Simulation summary

Formula, Symmetry, System, Theory, Remark, Result, expt.
rutile TiO2, P42/mnm, at 12 GPa, Buckingham (force field), -, V/N 9.7 A^3/atom, TiO2 (P42/mnm) at ambient pressure: volume 10.39 Å³/atom (diffraction)
Mg2TiGeO6, R3, +2.4% biaxial strain in the (0001) plane, RPBE, -, theoretical minimum vertical band gap 2.869 eV, -
SnGeSSe, Pmc21, -, PBE, -, theoretical minimum vertical band gap 1.046 eV, -
CoNi, Imma, -, PBEsol, -, net magnetization 1.12 μB per atom, "CoNi (alloy, Fm-3m): saturation moment per atom 1.235 μB (magnetic induction)"
NaLiLa2Hf4O12, P1, -, PBEsol, -, V/N 12.9 A^3/atom, -
TiTaC2, P4/mmm, -, PBEsol, without LO-TO splitting, top zone-centre optical mode 641 cm⁻¹, -
Fe5Co4Ni, P4/mmm, -, PBEsol, -, V/N 11.0 A^3/atom, -
Mo2HfCN2, I4/mmm, -, PBEsol, -, "near-Fermi-level density of states (DOS, window half-width ≈ 0.2 eV) 0.575 states/eV per atom", -
PbMn2SeTe2, Imm2, -, r2SCAN, -, V/N 34.3 A^3/atom, -
SnGe3, P-3m1, +3% biaxial strain in the (0001) plane, PBEsol, -, V/N 27.0 A^3/atom, -
BiVC2, P63mc, -, r2SCAN+D3(BJ), doubtful: the gap is so narrow that the bands may be inverted, harmonic mean of the directional hole effective masses 0.441 m₀, -
antimony tritelluride (Sb2Te3), -, nanosheet, revPBE, -, electron affinity χ 4.22 eV, -
ZrTi2N3, I4/mmm, +2% biaxial strain in the (001) plane, PBE, -, "near-Fermi-level density of states (DOS, window half-width ≈ 0.2 eV) 0.414 states/eV per atom; strain energy 15.07 meV atom⁻¹; mean in-plane stress σ∥ (positive = tensile) 10.82 GPa", -
V2GaN MAX phase, -, +1% uniaxial strain along [0001], PBEsol, -, V/N 11.5 A^3/atom, -
ScTaCl8, P2, +2.25% shear strain between [010] and [100], PBE+D3(BJ), -, electron effective mass 2.73 m₀, -
cristobalite-type boron orthophosphate, -, +1% uniaxial strain along [100], MACE-MPA-0 (machine-learned potential), -, V/N 11.2 A^3/atom, unstrained BPO4 (I-4): volume 10.38 Å³/atom (diffraction)